Computed values

PBE+D3(BJ) gives monoclinic Hf2SSeTe2 in Cm a density of states within about 0.4 eV of the Fermi level of 0.199 states/eV per atom.
DFT (PBE) gives a neutral Ge-on-C antisite (next to 1 Ge and 3 Si) in GeSiC2 in R3m (28-atom cell) a mean outward shift of the defect site's first shell of neighbours of 0.275 Å and a largest shift of a host atom of 0.278 Å.
RPBE predicts that a (110) slab of tetragonal CsKF2 in P4/mmm (film thickness 11.7 Å) has an electron affinity of 0.8 eV.
DFT (PBE) gives a (010)-oriented film of CaSb2 (calcium diantimonide) (thickness ≈ 9 Å, Cd substituted for the outermost Ca) (remark: doubtful) a density of states within about 0.2 eV of the Fermi level of 0.458 states/eV per atom.
DFT (PBE) gives a (11-20) slab of rhombohedral MgIn2N2 in R-3m (film thickness 8.3 Å) a surface energy of 1.1 J/m².
DFT (PBEsol) gives a (001) slab of beta-sodium thiophosphate (film thickness 6.9 Å) a mean distance to the nearest neighbour of 2.333 Å, a distance between the film's outermost nuclei of 6.131 Å and a shortest distance between two atoms of 2.041 Å.
rVV10 predicts that neutral V(Ge) (site 2 of 2) in trigonal Ge2InSbTe5 in P3m1 (36-atom host supercell) (remark: doubtful: the average over energy may be far from the value at the Fermi level itself, and can even change the other way) has a density of states within about 0.4 eV of the Fermi level of 0.404 states/eV per atom.
EAM (force field) gives the (0001) surface of AgAl in R-3m (9.0 Å film) a surface energy of 0.8 J/m².
DFT-LDA gives hexagonal ScRuGe in P-62m a lattice constant a of 6.848 Å, a lattice constant c of 3.403 Å, a density of 7.881 g/cm³, a mean distance to the nearest neighbour of 2.557 Å and a shortest distance between two atoms of 2.432 Å. In experiments on ScRuGe (P-62m), a = 6.948 Å (Guinier powder X-ray diffraction).
DFT (PBEsol) predicts that a (10-10) slab of hcp copper in P6_3/mmc (film thickness 10.9 Å) has a surface energy of 1.7 J/m². Experiment gives Cu (Fm-3m) a mean surface energy of 1.65 J/m².
PET-MAD-S 1.6 (machine-learned potential) predicts that Bi substituting for As (next to 1 Al and 3 Ga) in Ga2AlAs3 in Imm2 (under +0.75% of biaxial strain in the (001) plane, 1 in 15) has a substitution energy of 1.3 eV.
DFT (PBEsol) predicts that N substituting for O (next to 1 Cd and 3 Mg) in MgCdZnO3 in P1 (1 in 12) has a lattice constant a of 3.374 Å, a lattice constant b of 5.362 Å, a lattice constant c of 8.990 Å, a mean distance from the doped site to its 4 nearest neighbours of 2.111 Å and a change in volume per atom of 0.562 %.